Formula	Space group	Functional	Remark	Result	experimental value
Ba2Si(BF4)2F6	R3, #146	G0W0 with the Bethe-Salpeter equation (from r2SCAN)	-	computed optical gap by G0W0 and the Bethe-Salpeter equation 11.02 eV; energy of the lowest direct exciton by G0W0 and the Bethe-Salpeter equation 11.04 eV; computed binding energy of the exciton that the optical gap counts 1.65 eV	-
Zn7Be5Si6O24	P1	G0W0 with the Bethe-Salpeter equation (from r2SCAN)	-	computed optical gap by G0W0 and the Bethe-Salpeter equation 6.22 eV; energy of the lowest direct exciton by G0W0 and the Bethe-Salpeter equation 6.23 eV	-
C20H18O2N4	P-1, #2	G0W0 with the Bethe-Salpeter equation (from r2SCAN)	-	computed optical gap by G0W0 and the Bethe-Salpeter equation 1.70 eV; energy of the lowest direct exciton by G0W0 and the Bethe-Salpeter equation 1.70 eV; computed binding energy of the exciton that the optical gap counts 0.36 eV; binding energy of the lowest singlet exciton on G0W0's levels 0.36 eV	-
GaSe	Pbca, #61	G0W0 with the Wannier-Mott model (from r2SCAN)	estimated for the indirect exciton, with the direct one at 2.45 eV, and with the binding by the Wannier-Mott model	computed optical gap by G0W0 and the Bethe-Salpeter equation 2.30 eV	GaSe (layered): band gap 2.05 eV (300 K, direct)
LiSnPS	Pca21	G0W0 with the Wannier-Mott model (from r2SCAN)	with the binding by the Wannier-Mott model	computed optical gap by G0W0 and the Bethe-Salpeter equation 2.95 eV; energy of the lowest direct exciton by G0W0 and the Bethe-Salpeter equation 2.95 eV	-
scheelite-type YVO4	I41/a	G0W0 with the Bethe-Salpeter equation (from r2SCAN)	-	computed optical gap by G0W0 and the Bethe-Salpeter equation 3.62 eV; energy of the lowest direct exciton by G0W0 and the Bethe-Salpeter equation 3.62 eV; computed binding energy of the exciton that the optical gap counts 1.18 eV	YVO4 (I41/amd): band gap 3.78 eV (optical absorption)
SnNbO3F	Cc, #9	G0W0 with the Bethe-Salpeter equation (from r2SCAN)	-	computed optical gap by G0W0 and the Bethe-Salpeter equation 3.67 eV; energy of the lowest direct exciton by G0W0 and the Bethe-Salpeter equation 3.68 eV; computed binding energy of the exciton that the optical gap counts 0.44 eV	-
LiGaO2	Pna2_1, #33	G0W0 with the Bethe-Salpeter equation (from r2SCAN)	-	computed optical gap by G0W0 and the Bethe-Salpeter equation 5.76 eV; energy of the lowest direct exciton by G0W0 and the Bethe-Salpeter equation 5.76 eV; computed binding energy of the exciton that the optical gap counts 0.50 eV	band gap 5.2 eV